r2SCAN gives the (100) facet of Cd2ZnS2Se in No. 119 (thickness t = 4.1 Å) an ionization potential of 5.90 eV.

HSE03 gives Sn2GeSiO8 in No. 6 a calculated max. energy gap near EF of 2.737 eV and a calculated energy separation between the highest filled and lowest empty states of 2.737 eV.

r2SCAN predicts that the (0001) facet of eta-TiNi3 (thickness t = 14.4 Å) has a work function φ of 5.13 eV.

r2SCAN predicts that K6Au2Si5Ge3 in No. 6 has a cell volume per atom of 29.7 A^3/atom.

LDA predicts that a neutral Va_Sb center (site 2 of 2) in antimony(III) telluride in No. 71 (Te-rich case, periodic cell with 30 atoms) (remark: doubtful: it includes the strain energy of another functional's geometry) has an E_form of 0.29 eV.

LDA predicts that WSBr in No. 216 (remark: doubtful: it includes the strain energy of another functional's geometry) has a formation energy of -0.85 eV per atom.

LDA predicts that a neutral Va_Ge center (site 6 of 8) in Ge4Si3 in No. 8 (Ge-rich case, periodic cell with 42 atoms) (remark: doubtful: it includes the strain energy of another functional's geometry) has an E_form of 2.79 eV.

LDA gives Hf3Zr2C5 in No. 166 an electronic DOS in a window of about ±0.4 eV centered on the Fermi energy of 0.158 states/eV per atom.

SevenNet-0 (machine-learned potential) gives a S_P center in tungsten phosphide in No. 109 (1 of 18 replaced) a ΔE_sub of 0.28 eV.

HSE06@PBE predicts that the (010) surface of γ-TeO2 in P212121 (5.1 Å film) has an electron affinity χ of 2.44 eV.

PBEsol gives the (110) facet of titanium monosilicide in No. 225 (thickness t = 3.6 Å) (remark: doubtful: it includes the strain energy of another functional's geometry) a specific surface energy of 2.05 J/m².

PBEsol predicts that a neutral N interstitial in Ti5SiN8 in I-4 (28-atom cell) (remark: doubtful) has a total magnetic moment per cell of 0.999 Bohr magnetons.

PW91 predicts that the (110) surface of MgCdO2 in P4/mmm (9.2 Å film) (remark: doubtful: it includes the strain energy of another functional's geometry) has a specific surface energy of 0.45 J/m².

PBE gives a neutral F_i center in stishovite (silicon dioxide) (24-atom supercell) a total magnetic moment per cell of 1 Bohr magnetons and a maximum local spin moment of 0.513 Bohr magnetons.

WC gives an isolated sheet of MoSTe (remark: doubtful) an ionization potential of 5.45 eV.

PBE gives a neutral Va_Li center in Li2ZnVO4 in No. 187 (32-atom supercell) an average displacement of first-nearest-neighbor atoms away from the defect site of 0.077 Å and a max. displacement of host atoms of 0.232 Å.

PBE+D3(BJ) gives BiGaTa2Se8 in No. 3 a cell parameter a of 5.866 Å, a unit-cell parameter b of 7.900 Å, a unit cell dimension c of 6.346 Å, a ρ of 7.186 g cm⁻³, a mean nearest-neighbour distance of 2.548 Å and a β (conventional cell) of 91.49 degrees.

r2SCAN+rVV10 predicts that the (10-10) facet of TiNi2Al3 in No. 164 (thickness t = 9.7 Å) has a work function φ of 4.20 eV.

HSE06+D3(BJ) gives the (100) facet of Al5PAs4 in No. 44 (thickness t = 8.0 Å) a calculated band gap of 1.88 eV.

HSE06+D3(BJ) predicts that the (11-20) facet of Ga3AlP2As2 in No. 160 (thickness t = 9.8 Å) has an ionization potential of 5.66 eV.

LDA predicts that the (100) facet of MgZn4O5 in No. 12 (thickness t = 13.0 Å) has an electron affinity χ of 5.00 eV. Measurements on Zn0.8Mg0.2O (P63mc) find an electron affinity of 3.7 eV (film, UPS and UV-vis Tauc gap).

HSEsol gives the (100) facet of Zn5S3Se2 in No. 5 (thickness t = 17.3 Å) a calculated direct gap Eg,dir of 2.285 eV.

r2SCAN+rVV10 gives the (11-20) facet of GaAlN2 in No. 156 (thickness t = 4.8 Å) (remark: doubtful: it includes the strain energy of another functional's geometry) a specific surface energy of 2.47 J/m².

r2SCAN+D3(BJ) predicts that an isolated sheet of monoclinic indium monoselenide (layer number N = 1) has an ionization potential of 5.66 eV.